DFT results

| Crystal | Space group | Case | measured | Functional | Result |
|---|---|---|---|---|---|
| La₃Y₂Rh₂ | C2/m, #12 | - | - | r²SCAN | Vzz(Y) 7.51 ×10²¹ V/m²; asymmetry parameter of the electric field gradient at Y 0.65; Vzz(Rh) 5.09 ×10²¹ V/m²; asymmetry parameter of the electric field gradient at Rh 0.54 |
| BaSnO₃ (barium stannate) | R3̄m, #166 | - | BaSnO3 (cubic perovskite, Pm-3m): smallest direct gap 3.1 eV (single crystal, optical transmission); BaSnO3 (perovskite, Pm-3m): band gap 3.1 eV | HSE | calculated minimum vertical gap between the valence and conduction bands 4.10 eV; calculated electronic band gap Eg with SOC included 3.97 eV; calculated minimum direct band gap with spin-orbit coupling 4.09 eV |
| Sr₆Mg₇ | R3̄m, #166 | - | - | r²SCAN | bulk modulus B 22 GPa |
| BaPd₄Ag₈ | I4/mmm, #139 | - | - | r²SCAN | magnitude of the Pd quadrupole coupling constant 98.7 MHz; highest Pd NQR frequency 26.1 MHz |
| CoPa6Br15 | Im-3m | - | - | r2SCAN+U+rVV10 | 3d orbital population per Co atom (occupied states) 7.7; centre of gravity of the occupied Co 3d states with respect to the top of the valence band -2.62 eV; 6d orbital population per Pa atom (occupied states) 2.4; 5f orbital population per Pa atom (occupied states) 1.7; centre of gravity of the occupied Pa 5f states with respect to the top of the valence band -1.11 eV; 4p orbital population per Br atom (occupied states) 5.2 |
| DyPtIn | P6̄2m, #189 | - | - | r²SCAN | Vzz(In) 3.47 ×10²¹ V/m²; asymmetry parameter of the electric field gradient at In 0.91; magnitude of the In quadrupole coupling constant 64.7 MHz; highest In NQR frequency 10.0 MHz |
| CaRhSn | Pnma, #62 | - | - | r²SCAN | 4d orbital population per Rh atom (occupied states) 8.7; centroid of the occupied Rh 4d PDOS (EF = 0) -2.07 eV; 5s orbital population per Sn atom (occupied states) 1.5; centroid of the occupied Sn 5s PDOS (EF = 0) -7.69 eV; 5p orbital population per Sn atom (occupied states) 3.0; centroid of the occupied Sn 5p PDOS (EF = 0) -2.78 eV |
| Cs₃NbTeS₃ | R3m, #160 | - | - | r2SCAN+rVV10 | electron band mass 1.40 m_e |
| NaTl₃Mn₂Cl₈ | P3̄m1, #164 | - | - | r2SCAN+U+rVV10 | total magnetic moment per atom 0.00 μB/atom |
| Mg₁₄CoCrO₁₆ | P4/mmm, #123 | - | - | r2SCAN+U | calculated energy gap 0.00 eV |
| Ba₂IrH₅ | I4mm, #107 | - | - | r²SCAN | B/G ratio 1.98; vl 3.29 km/s; shear sound velocity 1.81 km/s; average elastic wave velocity vm 2.02 km/s; T_Debye 236 K; minimum lattice thermal conductivity 0.60 W m⁻¹ K⁻¹ |
| C₈H₈Br₂F₂ | P2₁/c, #14 | - | - | r2SCAN+rVV10 shifted to the HSE06 gap | absorption threshold for vertical transitions at α = 1 μm⁻¹ 6.41 eV; calculated energy difference ΔE (absorption onset minus band gap) 0.27 eV; absorption threshold for vertical transitions at α = 10 μm⁻¹ 6.89 eV; direct optical absorption coefficient α at λ = 589 nm 0.00 per μm; photovoltaic efficiency limit of a 0.5 μm film from direct optical transitions 0.0 % |
| Pt₂PdSn | P4/mmm, #123 | - | - | r²SCAN | CIELAB lightness L* 84; CIELAB a* 2; color parameter b* 2; CIELAB chroma C* 3 |
| Cs₃Rh₂O₆ | R3̄, #148 | - | - | r²SCAN | ΘCW 803 K |
| Cu2V3Sb(PO4)6 | P1 | 121Sb Mössbauer spectrum | - | r²SCAN | δ(Sb) relative to InSb 10.14 mm/s; nuclear quadrupole coupling constant of antimony -1.16 mm/s; Vzz(Sb) 2.65 ×10²¹ V/m²; asymmetry parameter of the electric field gradient at Sb 0.81 |
| TiAl (titanium aluminide) | Cmcm, #63 | - | - | r²SCAN | magnitude of the Al quadrupole coupling constant 7.35 MHz; highest Al NQR frequency 2.20 MHz |
| Hf₂Ir₃Si | R3̄m, #166 | - | - | r²SCAN | shear elastic modulus 118 GPa; Young's modulus E 306 GPa; Poisson's ratio 0.30; density 16.7 g/cm^3; bulk modulus (K) 252 GPa; AU 0.56 |
| HfNbZn₆ | P4/mmm, #123 | - | - | r²SCAN | ⟨q_Bader⟩(Hf) 1.38 e; ⟨q_Bader⟩(Nb) 0.81 e; ⟨q_Bader⟩(Zn) -0.37 e |
| HfZrFeGe2 | C2/m | - | - | r²SCAN | bulk modulus B 141 GPa |
| Mg₂Pt₅Ge | Pbam, #55 | - | - | r²SCAN | calculated energy gap 0.00 eV |
| Bi₄(BO₃)₄(O₂) | P1̄, #2 | - | - | r²SCAN | electron band mass 1.50 m_e |
| Sc₅Co₄Ru | P4/mmm, #123 | - | - | r²SCAN | CIELAB lightness L* 75; CIELAB a* -2; color parameter b* 1; CIELAB chroma C* 2 |
| Co₅Ge₇ | I4mm, #107 | - | - | r²SCAN | optical reflectivity R at 450 nm 46 %; optical reflectivity R at 550 nm 47 %; optical reflectivity R at 633 nm 48 %; optical reflectivity R at 650 nm 48 % |
| Tl₂Pb₃USe₆ | C2/m, #12 | - | - | r2SCAN+rVV10 | energy above hull (E_hull) 18 meV atom⁻¹; cohesive energy of the solid 3.85 eV per atom; density 8.09 g/cm^3; heat of formation with spin-orbit effects included -0.757 eV per atom |